{"formula": "Pd2Au2Al", "sg": "I4/mmm", "xc": "DFT (r2SCAN)", "lattice constant a [Å]": 2.930, "lattice constant c [Å]": 18.18, "density [g/cm³]": 13.49, "mean distance to the nearest neighbour [Å]": 2.694, "shortest distance between two atoms [Å]": 2.567}
{"formula": "beta-silicon nitride", "case": "Pb replacing Si (Pb_Si), 4.17% Pb", "xc": "hybrid DFT (HSE06)", "lattice constant a [Å]": 7.652, "lattice constant c [Å]": 2.931, "mean distance from the doped site to its 4 nearest neighbours [Å]": 2.042, "change in volume per atom [%]": 2.538}
{"formula": "elpasolite-type Rb2NaAlF6", "xc": "DFT (r2SCAN)", "lattice constant a [Å]": 8.259, "experiment": "a = 8.309 Å (single crystal, single-crystal X-ray diffraction)"}
{"formula": "Ga2S2Te", "sg": "I41md", "case": "Pd replacing Ga (Pd_Ga), 1 in 12", "xc": "DFT (r2SCAN)", "lattice constant a [Å]": 7.185, "lattice constant c [Å]": 10.16, "mean distance from the doped site to its 4 nearest neighbours [Å]": 2.431, "change in volume per atom [%]": 0.618}
{"formula": "Mg3CrN4", "sg": "C2/m", "xc": "hybrid DFT (HSE06)", "lattice constant a [Å]": 9.212, "lattice constant b [Å]": 6.959, "lattice constant c [Å]": 5.745, "density [g/cm³]": 3.265, "mean distance to the nearest neighbour [Å]": 1.850, "β of the conventional cell [°]": 92.02}
{"formula": "Sc4InBiN2", "sg": "Amm2", "xc": "DFT (r2SCAN)", "lattice constant a [Å]": 14.51, "lattice constant b [Å]": 3.334, "lattice constant c [Å]": 5.766, "density [g/cm³]": 6.329, "mean distance to the nearest neighbour [Å]": 2.462, "mean distance from In to its 12 nearest neighbours [Å]": 3.233}
{"formula": "TiMo7", "sg": "R-3m", "xc": "DFT (r2SCAN)", "lattice constant a [Å]": 8.898, "lattice constant c [Å]": 10.93}
{"formula": "ordered W0.75Mo0.25O2", "sg": "Cm", "xc": "DFT (r2SCAN)", "lattice constant a [Å]": 14.51, "lattice constant b [Å]": 2.832, "lattice constant c [Å]": 10.03}
{"formula": "4H-ZnS", "sg": "P63mc", "case": "C substituting for Zn (site 2 of 2), 1 in 16", "xc": "DFT (r2SCAN)", "lattice constant a [Å]": 3.800, "lattice constant c [Å]": 12.36, "mean distance from the doped site to its 4 nearest neighbours [Å]": 2.207, "change in volume per atom [%]": -1.330}
{"formula": "Mo3Ir", "sg": "Pm-3n", "case": "Ce replacing Mo (Ce_Mo), 1 in 24", "xc": "DFT (r2SCAN)", "lattice constant a [Å]": 4.999, "mean distance from the doped site to its 14 nearest neighbours [Å]": 2.979, "change in volume per atom [%]": 1.917}
{"formula": "HfAuIn", "sg": "P-6m2", "case": "Al replacing In (Al_In), 1 in 12", "xc": "DFT (r2SCAN)", "lattice constant a [Å]": 4.663, "lattice constant c [Å]": 3.151, "mean distance from the doped site to its 3 nearest neighbours [Å]": 2.554, "change in volume per atom [%]": -0.786}
{"formula": "MgTiFe4", "sg": "F-43m", "case": "Mn substituting for Ti, 1 in 4", "xc": "DFT (r2SCAN)", "remark": "doubtful", "lattice constant a [Å]": 6.904, "mean distance from the doped site to its 16 nearest neighbours [Å]": 2.885, "change in volume per atom [%]": 0.689}
{"formula": "Cd2YAg", "sg": "Imm2", "xc": "DFT (r2SCAN)", "lattice constant a [Å]": 4.965, "lattice constant b [Å]": 4.968, "lattice constant c [Å]": 7.016, "density [g/cm³]": 8.091, "mean distance to the nearest neighbour [Å]": 3.038, "mean distance from Cd to its 8 nearest neighbours [Å]": 3.040}
{"formula": "Ca5GaGe2", "sg": "I4/mcm", "case": "Si substituting for Ge, 1 in 8", "xc": "DFT (r2SCAN)", "lattice constant a [Å]": 7.750, "lattice constant c [Å]": 14.95, "mean distance from the doped site to its nearest neighbour [Å]": 2.473, "change in volume per atom [%]": -0.137}
{"formula": "Zr5S2", "sg": "C2/c", "xc": "DFT (r2SCAN)", "lattice constant a [Å]": 13.93, "lattice constant b [Å]": 6.184, "lattice constant c [Å]": 6.441, "density [g/cm³]": 6.284, "mean distance to the nearest neighbour [Å]": 2.603, "β of the conventional cell [°]": 97.56}
{"formula": "ZrPdAg", "sg": "P4/nmm", "case": "vanadium replacing Zr, 1 in 8", "xc": "DFT (r2SCAN)", "lattice constant a [Å]": 3.366, "lattice constant c [Å]": 9.455, "mean distance from the doped site to its 14 nearest neighbours [Å]": 3.043, "change in volume per atom [%]": -2.076}